Q: What does GW (G0W0@PBE) give for InAl2As3 (P3m1) (+2.4% uniaxial strain along [0001], other dimensions held)?
A: The theoretical smallest direct gap is 1.057 eV.

Measurements on Al2O3 (C2/m) find a band gap of 7.4 eV (θ).
Task: estimate the HSE06@PBE result for θ-Al2O3 (C2/m).
Answer: theoretical band gap 6.29 eV

Task: estimate the DFT-r2SCAN result for NiLi (#221) (at the lattice parameters of LiAu).
Answer: largest spin moment on one atom 0.773 μB

Task: estimate the DFT-PBEsol result for Ta2ZrSi3 (#164).
Answer: density 8.532 g/cm³, mean distance to the nearest neighbour 2.575 Å, lattice constant a 3.680 Å, lattice constant c 8.916 Å and mean distance from the Si site to its 6 nearest neighbours 2.594 Å

Q: What does DFT (LDA) give for a 2D form of SnPbO2 (ε_biax = +1.6% in plane)?
A: The ionization energy is 4.79 eV.

Task: estimate the SevenNet-0 (machine-learned potential) result for GaAlB2N4 (P3m1) (remark: without LO-TO splitting).
Answer: highest zone-center phonon frequency 1105 cm-1

Task: estimate the WC result for Au3Li (#139) (+1.5% isotropic strain within the (001) plane).
Answer: density of states within about 0.2 eV of the Fermi level 0.247 states/eV per atom, mean Fermi velocity 10.74 10⁵ m/s, energy relative to the unstrained cell 2.614 meV/atom and mean in-plane stress, positive in tension 1.731 GPa

Task: estimate the PBEsol+D3 result for Mg6S5Se (P3m1).
Answer: theoretical band gap 2.65 eV

Task: estimate the PET-OMAD-S (machine-learned potential) result for Al2AsSb (#156) (-1% isotropic strain within the (0001) plane).
Answer: lowest optical phonon at the zone centre (negative if imaginary) 57.54 cm⁻¹

Q: What does DFT-PBE give for ScInAl2N4 (P4/mmm) (remark: doubtful)?
A: The mean electron effective mass is 0.29 m_e.

Task: estimate the DFT-PBEsol result for VNiSi (F-43m).
Answer: lattice constant a 5.420 Å, density 5.744 g/cm³, mean distance to the nearest neighbour 2.347 Å, shortest distance from Si to its first shell of neighbours 2.347 Å and longest distance from Si to its first shell of neighbours 2.347 Å

Q: What does DFT-PBE give for ScLi6K (#166) (remark: doubtful: it includes the strain energy of another functional's geometry)?
A: The formation energy is 0.19 eV/atom.

Task: estimate the DFT-PBEsol result for K2PtCl4 (P4/mmm) (remark: doubtful).
Answer: hole mass (harmonic mean over directions) 4.797 m_e

Q: What does MACE-MPA-0 (machine-learned potential) give for Ir4GeSi3 (#6)?
A: The lowest optical phonon at the zone centre (negative if imaginary) is 64.17 cm⁻¹.

Q: What does DFT-PBEsol give for PtMoTi2Si4 (#6) (+1% isotropic strain within the (001) plane)?
A: The volume is 14.5 Å³/atom.

Q: What does DFT-HSE06 give for GeSi3 (#8)?
A: The theoretical band gap is 1.01 eV.

Q: What does PET-OMat-S (machine-learned potential) give for MoW4Nb3 (#35)?
A: The shear modulus (Hill average) is 84.41 GPa, the Young's modulus (Hill average) is 225.9 GPa, the Poisson's ratio (Hill average) is 0.338, the longitudinal speed of sound in a polycrystal is 5.024 km/s, the transverse speed of sound in a polycrystal is 2.485 km/s and the elastic Debye temperature is 323.9 K.

Task: estimate the DFT-PBE result for TiZrHf2O8 (#115) (at a pressure of 1.5 GPa).
Answer: lattice constant a 3.554 Å, lattice constant c 10.45 Å, density 7.852 g/cm³ and mean distance to the nearest neighbour 2.031 Å

Task: estimate the DFT-PBEsol result for SrMg2In (P4/mmm).
Answer: lowest optical phonon at the zone centre (negative if imaginary) 78.44 cm⁻¹

As measured, Ag2CsI3 (Pnma) has a volume of 39.52 Å³/atom (diffraction).
Task: estimate the DFT-PBEsol result for Ag2CsI3 (#63).
Answer: volume 38.5 Å³/atom

Task: estimate the HSE06@PBE result for AgCsFCl (#123).
Answer: theoretical band gap 2.80 eV

Measurements on ZrO2 (P42/nmc) find a highest zone-centre phonon of 648 cm⁻¹ (tetragonal, powder, Raman spectroscopy).
Q: What does SevenNet-l3i5 (machine-learned potential) give for ZrO2 (#137) (remark: without LO-TO splitting)?
A: The highest zone-center phonon frequency is 637 cm-1.

Task: estimate the TPSS result for NiPtFeMn (#47) (uniaxial [100] strain of +3%, laterally clamped).
Answer: net magnetic moment 1.86 μB/atom

Task: estimate the DFT-PBE result for FeTeSe (Pmn21) (-1% biaxial strain in the (001) plane).
Answer: energy relative to the unstrained cell 3.277 meV/atom and mean in-plane stress, positive in tension -2.699 GPa